First-principles data

When AgHg2InSe4 (I-42m) is calculated with HSE06, the calculated maximum bandgap in the neighbourhood of the Fermi energy is 0.351 eV and the calculated ε(lowest unoccupied) − ε(highest occupied) is 0.351 eV.

We ran BEEF-vdW on tetragonal Hf₂TiOs (P4/mmm) and found that its cell volume per atom is 18.6 Å³ per atom.

We ran r²SCAN on a neutral aluminum-site vacancy (V_{Al}) in cubic ZrPtCuAl (F-43m) (32-site supercell) and found that its N(E) within ~0.4 eV of EF is 0.450 states/eV per atom.

We ran r²SCAN on Fe substituting for Mn in MnNiCu2 (I4/mmm) (1 in 9) and found that its ΔE_sub is 0.54 eV.

We ran PBEsol on a neutral zirconium-site vacancy (V_{Zr}) (site 3 of 3) in monoclinic Zr₂S₃ (C2/m) (30-atom cell, S-rich growth conditions) and found that its E_form is -0.95 eV.

We ran LDA on tetragonal CuCo₃Al₂ (P4/mmm) and found that its N(E) within ~0.4 eV of EF is 1.002 states/eV per atom, its spin polarization around the Fermi energy is -21.06 % and its largest atomic spin magnetic moment is 0.361 μ_B.

We ran r²SCAN on a magnesium dopant on a palladium site (Mg_{Pd}) (4-fold site) in trigonal Pd₂Si (dipalladium silicide) (P31m) (site fraction 1/18) and found that its ΔE_sub is 1.07 eV.

We ran PBEsol on the (110) cubic TiMnRuSn surface (F-43m) (d_slab = 6.5 Å) and found that its N(E) within ~0.2 eV of EF is 0.828 states/eV per atom, its spin polarization around the Fermi energy is -48.04 % and its largest atomic spin magnetic moment is 3.355 μ_B.

When the (010) surface of LaIrZn (Pnma) (8.3 Å film) is calculated with r²SCAN, the calculated Eg is 0.00 eV.

We ran HISS on Ta5Au (Cmmm) and found that its calculated Eg is 0.00 eV.

When a neutral Al-on-Sb antisite in InAlAsSb (P3m1) (36-atom cell) is calculated with r²SCAN, the average nearest-neighbor outward relaxation at the defect site is -0.067 Å and the maximum change in position of a host atom is 0.163 Å.

When the (100) tetragonal BaCuSi surface (P4/nmm) (d_slab = 4.2 Å) is calculated with rVV10, the work function φ is 3.61 eV.

When a neutral Cm-on-Pt antisite in CmPt2 (Fd-3m) (24-atom cell, Cm-rich) is calculated with LDA, the E_form is 0.59 eV.

We ran HSE06 on the (100) orthorhombic BaCo₂Ga₅ surface (Immm) (d_slab = 8.1 Å) and found that its calculated Eg is 0.00 eV.

When the (100) tetragonal MgZn₂Al₂ surface (I4/mmm) (d_slab = 11.6 Å) is calculated with r²SCAN (remark: doubtful), the N(E) within ~0.2 eV of EF is 0.365 states/eV per atom.

We ran HSE06+D3 on monoclinic Sb₂SeTe₂ (P2₁/m) and found that its lattice constant a is 7.285 Å, its b lattice parameter is 4.180 Å, its unit-cell parameter c is 10.45 Å, its density ρ is 6.207 g/cm^3, its average nearest-neighbor distance is 2.825 Å and its conventional-cell β is 103.7 deg.

We ran HISS on monoclinic Ba₃Au₄Cu₂ (C2/m) and found that its calculated Eg is 0.00 eV.

We ran HSE06 on the (11-20) surface of 2H-YCuO2 (P63/mmc) (8.8 Å film) and found that its calculated lowest direct band-gap energy E_dir is 3.370 eV.

When a molybdenum dopant on a zirconium site (Mo_{Zr}) (site 2 of 4) in hexagonal Zr₃CN₂ (P-6m2) (16.7% Mo-doped) is calculated with SCAN, the N(E) within ~0.4 eV of EF is 0.335 states/eV per atom.

We ran rMS-RPBEl on the (100) surface of monoclinic Au (gold) (C2/m) (d_slab = 8.9 Å) and found that its work function φ is 5.03 eV. Measurements on Au (fcc, Fm-3m) find a work function of 5.29 eV ((100) face, UPS).

We ran PET-MAD-S 1.6 (machine-learned potential) on Sc2TiZn3 (P4/mmm) and found that its cell volume per atom is 17.5 Å³ per atom.

When a neutral Pt vacancy (site 2 of 4) in Pt2Se3Te (P3m1) (36-atom cell) is calculated with r2SCAN+D3(BJ), the average nearest-neighbor outward relaxation at the defect site is 0.030 Å and the maximum change in position of a host atom is 0.195 Å.

We ran PBEsol on hexagonal UCuGa (P6₃/mmc) and found that its lattice constant a is 4.573 Å, its unit-cell parameter c is 5.542 Å, its density ρ is 12.29 g/cm^3, its average nearest-neighbor distance is 2.684 Å and its min. internuclear distance is 2.640 Å.

We ran HSE06 on a lead dopant on an antimony site (Pb_{Sb}) in orthorhombic Rb₂SbF₅ (rubidium pentafluoroantimonate(III)) (Cmcm) (site fraction 1/4) and found that its calculated maximum bandgap in the neighbourhood of the Fermi energy is 4.274 eV, its calculated ε(lowest unoccupied) − ε(highest occupied) is 1.649 eV, its total spin moment per cell is 1 μ_B and its largest atomic spin magnetic moment is 0.179 μ_B.

We ran HSE06 on an indium dopant on a calcium site (In_{Ca}) (site 2 of 2) in two-layer pseudowollastonite (monocalcium silicate) (site fraction 1/6) and found that its lattice constant a is 11.91 Å, its b lattice parameter is 6.886 Å, its unit-cell parameter c is 10.60 Å, its mean dopant–neighbour distance over the 8 closest atoms is 2.639 Å and its relative change in volume per atom is 1.364 %.

When a neutral S vacancy (next to 3 Sn) in TaSn3S4Se4 (P2/m) (24-atom cell) is calculated with r²SCAN, the N(E) within ~0.4 eV of EF is 0.272 states/eV per atom.

We ran HSE06+D3(BJ) on a neutral S vacancy (site 6 of 7) in Nb2Mo2S7Se (P3m1) (36-atom cell, from the pure elements) (remark: doubtful: it includes the strain energy of another functional's geometry) and found that its E_form is 4.05 eV.

When the (100) monoclinic SiGe surface (C2) (3.5-Å-thick slab passivated with hydrogen) is calculated with HSE06, the calculated lowest direct band-gap energy E_dir is 4.595 eV.

We ran HSE12s on the (101) tetragonal Sc₄ZrNi₅ surface (P4/mmm) (d_slab = 12.2 Å) and found that its work function φ is 3.75 eV.

When the (100) tetragonal HfPd₅Cu₂ surface (I4/mmm) (d_slab = 10.0 Å) is calculated with r²SCAN, the N(E) within ~0.2 eV of EF is 0.242 states/eV per atom.

When the (100) tetragonal Ba₂TaS₂Se₂ surface (I4/mmm) (d_slab = 7.2 Å) is calculated with rev-vdW-DF2, the work function φ is 3.34 eV.

We ran SevenNet-l3i5 (machine-learned potential) on a neutral silver-site vacancy (V_{Ag}) (site 2 of 2) in tetragonal LiAg₂SbS₄ (I-4) (32 atoms per supercell, pure elements as reference) and found that its E_form is 1.03 eV.